Computed values

formula	space group	case	method	remark	result	experiment
LaSH	No. 187	-	r²SCAN	-	harmonic average of the effective mass of holes over crystal directions 0.465 m_e; polycrystalline shear modulus in the Voigt-Reuss-Hill approximation 53.34 GPa; polycrystalline Young's modulus (Hill) 131.8 GPa; c11 167.2 GPa; c12 54.93 GPa	-
LaPtSn	No. 216	-	MACE-MPA-0 (machine-learned potential)	-	volume per atom 28.0 Å^3/atom	LaPtSn (Pnma): volume 23.63 Å³/atom (diffraction)
Sb₄Ta₂O₁₁	No. 2	-	PBEsol	-	calculated band gap 2.59 eV	-
Cd₃Hg₃S₂Te₄	No. 156	-	r²SCAN	-	polycrystalline shear modulus in the Voigt-Reuss-Hill approximation 13.26 GPa; polycrystalline Young's modulus (Hill) 36.14 GPa; c11 61.68 GPa; c12 37.39 GPa; c13 30.64 GPa; c33 76.12 GPa	-
AuAgCl₆	No. 149	under 1 GPa pressure	HSE06	-	volume strain ε_V -4.140 %	-
Ti2Si3	P-4c2	-	r²SCAN	-	formation energy per atom -0.19 eV per atom	-
NbHf₂Se₂Te₄	No. 156	-	rVV10	without LO-TO splitting	top zone-centre optical mode 218 cm^-1	-
In2Al3As3P2	Imm2	-	PBEsol	-	calculated smallest direct gap 1.077 eV	-
UReB3	P63/mmc	+2.4% uniaxial strain along [11-20]	r²SCAN	-	average DOS within approximately ±0.2 eV of the Fermi level 0.702 states/eV per atom; ΔE vs. the undeformed cell 10.33 meV per atom; σ (uniaxial, tension positive) 11.76 GPa	-
Zn₂Pb₂SSe₃	No. 156	-	HSE06	-	ρ 5.792 g/cm^3; mean nearest-neighbor separation 2.599 Å; cell parameter a 4.117 Å; lattice constant c 15.90 Å; average distance from the Zn site to its 4 nearest neighbors 2.486 Å	-
Ti₃Mo₂C₂N₃	No. 160	under 4 GPa pressure	rSCAN	-	average DOS within approximately ±0.2 eV of the Fermi level 0.420 states/eV per atom	-
Ga₅ScN₆	No. 25	-	PET-OMat-S (machine-learned potential)	-	volume per atom 12.2 Å^3/atom	-
NaLi2AgI4	Aem2	-	HSE06	-	volume per atom 36.4 Å^3/atom	-
HfTiZr₂O₂	No. 1	-	PBEsol	-	average DOS within approximately ±0.4 eV of the Fermi level 0.407 states/eV per atom; energy difference ΔE with respect to the Pm arrangement having 46% dissimilar-atom pairs -0.908 meV per atom	-
Cu4ZnCdAl2Te8	Amm2	-0.5% biaxial strain in the (001) plane	r²SCAN	-	volume per atom 27.7 Å^3/atom	-
HfTi₂Ta₂N₅	No. 166	-	PET-OMat-S (machine-learned potential)	-	bulk modulus K 281 GPa	-